We ran GGA-PBE on thortveitite-type Sc2Si2O7 and found that its shear modulus (Hill average) is 71.76 GPa, its Young's modulus (Hill average) is 187.0 GPa, its Poisson's ratio (Hill average) is 0.303, its longitudinal speed of sound in a polycrystal is 8.763 km/s, its transverse speed of sound in a polycrystal is 4.659 km/s and its elastic Debye temperature is 681.1 K. In the lab, it shows a Young's modulus of 229 GPa (beta (type C), ceramic, 300 K, nanoindentation).
We ran GGA-PBE on a neutral Se-on-S antisite defect (site 2 of 3) in a sheet of ZrHf2SeS5 (supercell of 36 atoms) (remark: doubtful) and found that its ionization energy is 6.29 eV.
When the Cd5STe4(11-20) surface (space group R3m) (9.2 Å thin film) is calculated with PBE+D3, the electron affinity is 4.00 eV.
When a neutral Nb monovacancy (next to 6 S) in NbSSe (space group P-6m2) (supercell of 24 atoms) is calculated with PBE+D3(BJ), the density of states within about 0.4 eV of the Fermi level is 0.624 states/eV per atom.
We ran rev-vdW-DF2 on Zn on the Mn site in MnPS3 (space group C2/m) (1 out of 6) and found that its calculated widest gap near the Fermi level is 0.850 eV and its calculated gap between filled and empty levels is 0.850 eV. Experiment gives undoped MnPS3 (layered MPS3 structure, C2/m) a band gap of 2.94 eV (5 K, optical).
When AcCl3 (space group P63/m) is calculated with r2SCANh, the calculated widest gap near the Fermi level is 6.375 eV and the calculated gap between filled and empty levels is 6.375 eV.
We ran PBE+D3(BJ) on As on the S site (site 3 of 3) in Sn2S3Se (space group P3m1) (1 out of 12) (remark: doubtful) and found that its net spin moment of the cell is 0.107 μB and its largest spin moment on one atom is 0.023 μB.
We ran PBE+D3(BJ) on an ultrathin sheet of ReSTe (space group P63mc) (1 monolayer) (remark: doubtful) and found that its work function is 3.78 eV.
We ran r²SCAN on the NiYSi3(100) surface (space group Cmmm) (3.9 Å thin film) and found that its density of states within about 0.2 eV of the Fermi level is 0.555 states/eV per atom.
We ran AM05 on Zn3Mg3TeSe5 (space group P31m) and found that its electron effective mass is 0.14 electron masses.
We ran GGA-PBE on the Zn2CdS2Se(100) surface (space group Imm2) (4.0 Å thin film) and found that its surface energy is 0.26 J/m².
When the (11-20) surface of CdMnSSe (space group R3m) (3.8 Å film) is calculated with GGA-PBEsol (remark: not the ground state), the mean distance to the nearest neighbour is 2.419 Å, the distance between the film's outermost nuclei is 2.652 Å and the shortest distance between two atoms is 2.339 Å.